Computed values

## Si5Sn (P3m1), -2.4% biaxial strain in the (0001) plane
DFT-LDA results
lowest ω_opt(Γ) (< 0 if imaginary): 67.52 cm-1

## CdO6Sn3Zn2 (P4mm)
DFT-LDA results
remark: doubtful: it includes the strain energy of another functional's geometry
formation enthalpy: -1.17 eV atom⁻¹

## Ge3SiSn2 (P3m1), +1.5% biaxial strain in the (0001) plane, other dimensions held
r2SCAN meta-GGA results
calculated band gap: 0.00 eV

## ZnSc2O4 (Fd-3m)
MACE-MPA-0 (machine-learned potential) results
remark: without LO-TO splitting
ω_max(Γ): 603 cm-1

## NaBH8O7 (P-1)
HSE06@PBE results
calculated band gap: 6.31 eV

## AlAsGaSb (R3m), +2% uniaxial strain along [0001]
PET-OMat-S (machine-learned potential) results
mean atomic volume: 27.0 Å³/atom

## Cd2S2SeZn (P3m1), +1.5% biaxial strain in the (0001) plane
DFT (PBEsol) results
electron effective mass m*: 0.10 m_0

## Al3AsPSb (Imm2)
PET-OMAD-S+D3(BJ) (machine-learned potential) results
modulus of rigidity (Hill average): 32.85 GPa
E_Hill: 85.31 GPa
Poisson's ratio ν_H in the Hill approximation: 0.299
Vickers hardness (empirical model): 4.960 GPa
longitudinal sound velocity v_l (polycrystalline): 5.579 km s⁻¹
aggregate shear-wave velocity V_S: 2.989 km s⁻¹

## Sn2Si7C (P1), +2.4% biaxial strain in the (001) plane, other dimensions held
r2SCAN meta-GGA results
energy relative to the unstrained structure: 13.81 meV atom⁻¹
mean in-plane normal stress in the tension-positive convention: 4.397 GPa

## O2SnZn (I4mm)
SevenNet-0+D3(BJ) (machine-learned potential) results
lowest ω_opt(Γ) (< 0 if imaginary): 124.7 cm-1

## Nb2P3Ta (Immm)
SCAN results
density of states within about 0.2 eV of the Fermi energy: 0.606 states/eV per atom

## SnSiGe2 (P31m)
DFT (PBEsol) results
lattice parameter a: 7.116 angstrom
c-axis lattice parameter: 6.788 angstrom
density: 4.887 g/cm³
mean nearest-neighbour (NN) spacing: 2.454 angstrom
shortest Si–neighbor distance in the first coordination shell: 2.404 angstrom
first-shell Si bond distance (max.): 2.544 angstrom

## rock-salt AgBr (Fm-3m)
DFT (PBE) results
mean atomic volume: 24.9 Å³/atom
lab value: volume = 24.07 Å³/atom (diffraction)

## NaGaSeTe (P4mm)
PET-OMat-S (machine-learned potential) results
mean atomic volume: 24.9 Å³/atom

## Cu2Ni (Immm)
r2SCAN meta-GGA results
mean atomic volume: 11.1 Å³/atom

## BaO6SrZr2 (Amm2)
revPBE results
calculated E_g^dir: 3.630 eV